Crystal	Space group	Theory	Volume [Å³ per atom]	experiment
Cd2SnO4	Pbam	LAK	13	volume 12.51 Å³/atom (diffraction)
L12 LuPd3	-	OFR2	16	volume 16.35 Å³/atom (diffraction)
rock-salt CaSe	Fm-3m	rev-vdW-DF2	26	-
lithium palladium boride (Li2Pd3B)	No. 212	rVV10	13	volume 12.83 Å³/atom (diffraction)